DFT results

Ni2MgSb in Fm-3m by BEEF-vdW (remark: without LO-TO splitting) → highest-frequency Γ mode without LO–TO splitting 268 cm-1
Ag4S3O3 in No. 1 by PBEsol (remark: without LO-TO splitting) → highest-frequency Γ mode without LO–TO splitting 519 cm-1
wurtzite CdTe in No. 186, under 8 GPa by HSE06 (remark: without LO-TO splitting) → highest-frequency Γ mode without LO–TO splitting 182 cm-1; vs experiment: CdTe (F-43m) at ambient pressure: highest zone-centre phonon 141 cm⁻¹ (Raman scattering)
HfSc3Ga4Sb4 in No. 107 by PBEsol (remark: without LO-TO splitting) → highest-frequency Γ mode without LO–TO splitting 261 cm-1
MgZr2Al in P4/mmm by r2SCAN (remark: without LO-TO splitting) → highest-frequency Γ mode without LO–TO splitting 316 cm-1
ordered Zn0.2Cd0.8S0.4Se0.6 in No. 160, biaxially strained by -1% in the (0001) plane by Stillinger-Weber (force field) (remark: without LO-TO splitting) → highest-frequency Γ mode without LO–TO splitting 414 cm-1
Co5Si in No. 65 by HSE06 (remark: doubtful; without LO-TO splitting) → highest-frequency Γ mode without LO–TO splitting 324 cm-1
CoNiGe4 in No. 166, under 5 GPa by MACE-MPA-0 (machine-learned potential) (remark: without LO-TO splitting) → highest-frequency Γ mode without LO–TO splitting 236 cm-1
TiTaP in No. 59 by MACE-MPA-0 (machine-learned potential) (remark: doubtful: it relaxed to a cell whose proportions differ from the given one's by over 8%; without LO-TO splitting) → highest-frequency Γ mode without LO–TO splitting 347 cm-1
ordered ScP0.25Sb0.75 in No. 65 by PBEsol (remark: without LO-TO splitting) → highest-frequency Γ mode without LO–TO splitting 271 cm-1
C54 TiGe2 in No. 70 by HSE06 (remark: without LO-TO splitting) → highest-frequency Γ mode without LO–TO splitting 323 cm-1
Sc4As3S in No. 65, biaxially strained by +2% in the (001) plane by HSE06 (remark: without LO-TO splitting) → highest-frequency Γ mode without LO–TO splitting 283 cm-1
CdI2-type SiS2 in No. 164 by optB88-vdW (remark: without LO-TO splitting) → highest-frequency Γ mode without LO–TO splitting 548 cm-1; vs experiment: SiS2 (bulk chain structure of edge-sharing tetrahedra, Ibam): highest zone-centre phonon 630 cm⁻¹ (Raman)
Hg3SnSeTe3 in No. 123, in the Pb3SnSeTe3 lattice by PET-OMAD-S (machine-learned potential) (remark: without LO-TO splitting) → highest-frequency Γ mode without LO–TO splitting 99 cm-1
KNa4CuO2Se in No. 123 by r2SCAN+D3(BJ) (remark: without LO-TO splitting) → highest-frequency Γ mode without LO–TO splitting 671 cm-1
RaInO6I in P312 by r2SCAN+D4 (remark: without LO-TO splitting) → highest-frequency Γ mode without LO–TO splitting 694 cm-1
TiWVC3 in No. 156, biaxially strained by +1% in the (10-10) plane by HSE12s (remark: without LO-TO splitting) → highest-frequency Γ mode without LO–TO splitting 706 cm-1
ordered InP0.5As0.5 in No. 156, biaxially strained by +1.2% in the (0001) plane by PBEsol (remark: without LO-TO splitting) → highest-frequency Γ mode without LO–TO splitting 316 cm-1
ordered PbSe0.2Te0.8 in No. 160 by r2SCAN (remark: without LO-TO splitting) → highest-frequency Γ mode without LO–TO splitting 154 cm-1
KBiS2 in No. 160, under 3 GPa by PBEsol (remark: without LO-TO splitting) → highest-frequency Γ mode without LO–TO splitting 268 cm-1
ordered Cs0.5Na0.5MgAs in No. 99 by PBEsol (remark: without LO-TO splitting) → highest-frequency Γ mode without LO–TO splitting 296 cm-1
AgTl3P2Se2 in No. 115 by r2SCAN (remark: without LO-TO splitting) → highest-frequency Γ mode without LO–TO splitting 282 cm-1
wurtzite GaAs, +6.75% shear deformation between [0001] and [11-20] by r2SCAN (remark: without LO-TO splitting) → highest-frequency Γ mode without LO–TO splitting 267 cm-1; vs experiment: GaAs (P63mc): highest zone-centre phonon 267 cm⁻¹ (nanostructure, Raman scattering at room temperature)
SrIn2P2 in No. 166 by HSE06 (remark: without LO-TO splitting) → highest-frequency Γ mode without LO–TO splitting 281 cm-1